Computed values

r²SCAN predicts that Ru2MoTi (P4/mmm) (-0.8% (100) biaxial strain) has a volume of 14.4 Å³ per atom.

PET-OMat-S (machine-learned potential) predicts that InCd2Sc3 (P4/mmm) (+1.2% (100) biaxial strain) has a volume of 22.6 Å³ per atom.

HSE06 gives Au4RbFr3 (Pmmm) a volume of 42.1 Å³ per atom.

PBEsol gives Ti4CuMg3N8 (P1) (remark: doubtful: it relaxed to a cell whose proportions differ from the given one's by over 8%) a volume of 11.2 Å³ per atom.

MEAM (force field) gives Ni2Co2Fe3Mn3 (P4mm) (-1.5% (001) biaxial strain) a volume of 11.5 Å³ per atom.

rev-vdW-DF2 gives titanium triselenide (TiSe3) (Cmcm) a volume of 21.5 Å³ per atom.

MACE-MPA-0 (machine-learned potential) gives V2CrCN2 (Fmmm) (+1% (001) biaxial strain) a volume of 8.6 Å³ per atom.

MACE-MPA-0 (machine-learned potential) gives GaAlSc6O2 (Fmmm) (under uniaxial strain of -1.5% in the [010] direction) a volume of 17.1 Å³ per atom.

MACE-MPA-0 (machine-learned potential) predicts that Cu4KS3 (P4/mmm) (-2% (001) biaxial strain) has a volume of 17.5 Å³ per atom.

PET-OMat-S (machine-learned potential) gives Ta2W3N5 (Amm2) (at 5 GPa) a volume of 10.5 Å³ per atom.

LDA gives InPt2Pu2 (P4/mbm) (remark: not the ground state) a volume of 20.9 Å³ per atom.

PBEsol gives PdUSb (P63/mmc) (remark: doubtful: this method may have relaxed the cell to another structure than the given one) a volume of 19.9 Å³ per atom.

PBEsol gives Y3As4 (I-43d) a volume of 21.9 Å³ per atom.

TM gives In3AlNAs3 (P3m1) (+1.2% biaxial strain in the (0001) plane) a volume of 23.6 Å³ per atom.

HSE06 predicts that Ga2Al2S5Se (C2) (-1.5% (001) biaxial strain) has a volume of 17.7 Å³ per atom.

PET-OMat-S (machine-learned potential) predicts that YAP (yttrium orthoaluminate) (+1% (100) biaxial strain) has a volume of 10.6 Å³ per atom. Experiment gives unstrained YAlO3 (P63/mmc) a volume of 12.34 Å³/atom (diffraction).

PET-OMAD-S (machine-learned potential) predicts that Ga7N5P2 (I-4m2) (under uniaxial strain of -1% in the [001] direction) has a volume of 13.5 Å³ per atom.

PET-OMAD-S (machine-learned potential) gives Bi5AlY4 (I4/m) a volume of 29.7 Å³ per atom.

PBEsol gives PbRb2I4 (C2/m) a volume of 43.8 Å³ per atom.

r²SCAN predicts that SrRuO3 (I4/mcm) (at 3 GPa) has a volume of 12.0 Å³ per atom. As measured, SrRuO3 (Pnma) at ambient pressure has a volume of 12.08 Å³/atom (diffraction).

r2SCAN+D3(BJ) gives Hf2VS2Se4 (P-3m1) (+0.8% uniaxial strain along [0001]) a volume of 22.8 Å³ per atom.

r²SCAN gives Pb4SSe2Te (Imma) (Imma atomic arrangement with 46% mixed pairs) a volume of 30.1 Å³ per atom.

PET-OMAD-S (machine-learned potential) gives TaVSe5 (P-1) a volume of 20.8 Å³ per atom.

PBEsol predicts that Hf5Se4 (I4/m) has a volume of 20.5 Å³ per atom.

PET-OMat-S (machine-learned potential) predicts that ZnHg4SeTe4 (R3m) (under uniaxial strain of -0.5% in the [0001] direction) has a volume of 34.1 Å³ per atom.

PET-OMAD-S (machine-learned potential) predicts that W2CoAl3 (R-3m) has a volume of 13.4 Å³ per atom.

r²SCAN predicts that ZnFe3 (R-3m) (spin polarisation off) has a volume of 10.7 Å³ per atom.

HSE06 predicts that AlGaZn2 (C2/m) (remark: doubtful: it relaxed to a cell whose proportions differ from the given one's by over 8%) has a volume of 16.2 Å³ per atom.

PBEsol predicts that CuMoNbTi (Pmmm) has a volume of 15.1 Å³ per atom.

TM gives lanthanum bismuthide (LaBi) (P4/mmm) (pressure: 1.5 GPa) a volume of 30.5 Å³ per atom.

PET-OMat-S (machine-learned potential) predicts that AuCo2Lu2YMg3 (Amm2) has a volume of 20.2 Å³ per atom.

PET-OMat-S (machine-learned potential) predicts that Pd5Ni5V2 (Pmmm) has a volume of 13.0 Å³ per atom.